First-principles data

GGA-PBEsol run on gallium aluminum arsenide GaAl3As4 (space group P3m1) (remark: without LO-TO splitting) finished: highest-frequency Γ mode without LO–TO splitting = 374 cm-1
r2SCAN+D3(BJ) run on 2H-WSe2 (space group P63/mmc) finished: mean atomic volume = 20.5 Å^3/atom [lab value: volume 20.15 Å³/atom (diffraction)]
r²SCAN run on lithium lanthanum aluminum oxide Li2LaAlO4 (space group I-42m) finished: electron effective mass m* = 1.00 mₑ
HISS run on calcium thallium iodide CaTl2I4 (space group C2/m), under uniaxial strain of -3.6% in the [010] direction, other dimensions fixed finished: calculated E_g (direct) = 3.651 eV
GGA-PBEsol run on In4Al3P6As (space group R3m) finished: mean atomic volume = 23.6 Å^3/atom
rVV10 run on Hf2SnSSe5 (space group P3m1), +0.8% [11-20] uniaxial strain finished: lowest zone-center optical phonon frequency (negative if imaginary) = 17.13 cm-1
HSE run on orthorhombic LaYO3 (space group Pnma), at 9 GPa finished: calculated band-gap energy = 6.37 eV
r²SCAN run on indium gallium phosphide In3GaP4 (space group P-43m) finished: highest phonon frequency at q = 0 for the cell used in the calculation = 334.9 cm-1, InP–GaP mixing energy (F-43m endmembers as reference) = 18.91 meV/atom
AM05+SOC run on Ni2Al3 intermetallic (space group I4/mmm) finished: density of electronic states g(E) within roughly 0.2 eV on either side of the Fermi level = 0.264 states/eV per atom
EV93 run on AuIn5S4Se4 (space group P-42m) finished: electron effective mass m* = 0.18 mₑ
r²SCAN run on NaSiH (space group P2_1/m) finished: mean atomic volume = 16.8 Å^3/atom
AM05 run on Tl2HSeBr (space group P21/m) (remark: doubtful: it includes the strain energy of another functional's geometry) finished: heat of formation = -0.42 eV per atom
TM run on HfAuIn intermetallic (space group Cmcm) finished: mean atomic volume = 20.9 Å^3/atom
r²SCAN run on PtPdTe4 (space group P-3m1) finished: electron-phonon resistivity at 300 K = 27.6 uOhm cm
PET-OMAD-S (machine-learned potential) run on Sr2ZnGa3 intermetallic (space group Pmm2) finished: heat of formation = -0.44 eV per atom
BEEF-vdW run on In2Al2Te3S3 (space group Cm) finished: hole effective mass m_h* harmonically averaged over directions = 0.525 mₑ
r²SCAN run on CaPtGaAl2 (space group I4mm) finished: mean atomic volume = 19.2 Å^3/atom
PET-OMat-S (machine-learned potential) run on CoCN2 (cobalt carbodiimide) (space group R-3m) finished: mean atomic volume = 9.1 Å^3/atom [lab value: CoCN2 (P63/mmc): volume 10.49 Å³/atom (293 K, diffraction)]
DFT-LDA run on Nb3Pt2 (space group I4/mmm) (remark: doubtful: it includes the strain energy of another functional's geometry) finished: heat of formation = -0.53 eV per atom
r²SCAN run on copper indium gallium telluride Cu2InGaTe4 (space group I-4), (110) plane strained biaxially by +2.25%, remaining dimensions unchanged (remark: without LO-TO splitting) finished: highest-frequency Γ mode without LO–TO splitting = 184 cm-1
DFT-LDA run on W2STeSe2 (space group Cm) finished: electron effective mass m* = 0.56 mₑ
MS1 run on VP4 (vanadium tetraphosphide) (space group C2/c) finished: density of electronic states g(E) within roughly 0.2 eV on either side of the Fermi level = 0.463 states/eV per atom
r2SCAN+D3(BJ) run on hafnium telluride Hf3Te2 (space group I4/mmm), biaxially strained by -0.75% in the (001) plane (remark: without LO-TO splitting) finished: highest-frequency Γ mode without LO–TO splitting = 173 cm-1
r²SCAN run on potassium calcium bismuth iodide KCaBiI6 (space group P312), (0001) plane strained biaxially by +1.6%, remaining dimensions unchanged finished: ΔE vs. the undeformed cell = 2.367 meV/atom, direction-averaged in-plane stress σ_ip (positive for tension) = 0.488 GPa
SevenNet-0+D3(BJ) (machine-learned potential) run on K2ScSbTeS3 (space group Pm) finished: heat of formation = -1.22 eV per atom
r²SCAN run on W3VSi2C6 (space group P3m1), at p = 10 GPa finished: density of electronic states g(E) within roughly 0.4 eV on either side of the Fermi level = 0.450 states/eV per atom
r²SCAN run on BaAl2Se4 (space group Ama2) finished: mass per unit volume = 3.964 g/cm3, average nearest-neighbor distance ⟨d_NN⟩ = 2.509 angstrom, cell length a = 11.02 angstrom, length of lattice vector b = 11.64 angstrom, lattice constant c = 6.627 angstrom, average distance from the Se site to its 2 nearest neighbors = 2.387 angstrom [lab value: BaAl2Se4 (P4/nnc): density 4.18 g/cm³ (directly measured density)]
GGA-PBEsol run on MgSnO3 (magnesium metastannate) (space group P2_1/m) (remark: without LO-TO splitting) finished: highest-frequency Γ mode without LO–TO splitting = 698 cm-1
r2SCAN+D3(BJ) run on Hf7ZrAl4 (space group Cm) finished: heat of formation = -0.23 eV per atom
r2SCANh run on Sr2MgBN3 (space group P4/mmm) finished: calculated band-gap energy = 1.51 eV
HSE run on lanthanum aluminum silicide La2AlSi2 (space group Immm) finished: Θ_D (elastic) = 371.7 K
WC run on CoPtSi4 (space group P4/mmm) (remark: doubtful) finished: density of electronic states g(E) within roughly 0.4 eV on either side of the Fermi level = 0.253 states/eV per atom